First-principles data

crystal  space group  system  method  result  experiment
LaRhSi2  P21/m  -  PET-OMat-S (machine-learned potential)  bulk modulus B_0 108 GPa  -
delafossite CoO2Pd (11-20)  R-3m, no. 166  7.0 Å thick layer  LDA  E_vac − E_F 4.78 eV  CoO2Pd (R-3m): work function 7.8 eV (single crystal, (0001) face, scanning tunnelling microscopy)